Calculated properties

KFeO2 (P3121) by r2SCAN+U => cell volume per atom 15.9 Å3/atom; vs measured: KFeO2 (Pbca): volume 15.55 Å³/atom (diffraction)